Crystal & Space group & Case & Functional & Remark & Result & measured \\
\hline
AuAg4 & I4/m & - & r²SCAN & - & atomic volume 17.4 Å^3/atom & - \\
orthorhombic Ag2AsSe3 (010) & Imm2 & 18.0 Å slab & GGA-PBEsol & - & computed band gap 0.00 eV & - \\
monoclinic ordered Cd0.125Hg0.375Mg0.5S0.25Se0.75 & Cm & - & GGA-PBEsol & doubtful: the gap is so narrow that the bands may be inverted & orientationally averaged effective hole mass (harmonic average) 0.148 m₀ & - \\
RbLi2BiCl6 & R-3 & Pb substituting for Bi, 1 in 4 & B1WC & - & computed largest spacing between adjacent energy levels near the Fermi level 3.168 eV; computed energy separation between the highest filled and lowest empty states 1.085 eV; cell spin magnetic moment 1 Bohr magnetons; largest local spin magnetic moment μ_spin 0.236 Bohr magnetons & - \\
monoclinic Al3In3As4Sb2 & Cm & neutral Va_{As} (site 2 of 4), 36 atoms/cell & HSE & - & computed energy separation between the highest filled and lowest empty states 0.000 eV & - \\
tetragonal Al2PtPd5 & I4/mmm & - & MACE-MPA-0 (machine-learned potential) & - & ΔE_f -0.63 eV per atom & - \\
alpha-quartz silicon(IV) oxide & P3221 & Na_{Si}, 11.1% Na substitution & r²SCAN & doubtful: the cells may differ in a second way, such as a distortion that only some of them made, so their differences needn't come from the stated change & computed largest spacing between adjacent energy levels near the Fermi level 2.394 eV; computed energy separation between the highest filled and lowest empty states 1.654 eV & SiO2 (P3221): optical gap 8.5 eV (the onset of absorption, not the exciton's peak, at 80 K, by optical absorption, on a single crystal) \\
Sc4RhAu2Ag & R-3m & - & HSE & doubtful: it includes the strain energy of another functional's geometry & ΔE_f -0.79 eV per atom & - \\